DFT results

Task: estimate the PET-MAD-S 1.6 (machine-learned potential) result for w-BN (P63mc) (at 4 GPa).
Answer: V/N 5.8 Å³/atom
Experiment gives BN (F-43m) at ambient pressure a volume of 5.91 Å³/atom (diffraction).

Q: What does GGA-PBE give for ordered Ge<sub>0.5</sub>Si<sub>2.5</sub>N<sub>4</sub> (Pm, No. 6) (+1.5% uniaxial strain along [010])?
A: The calculated energy gap is 3.71 eV.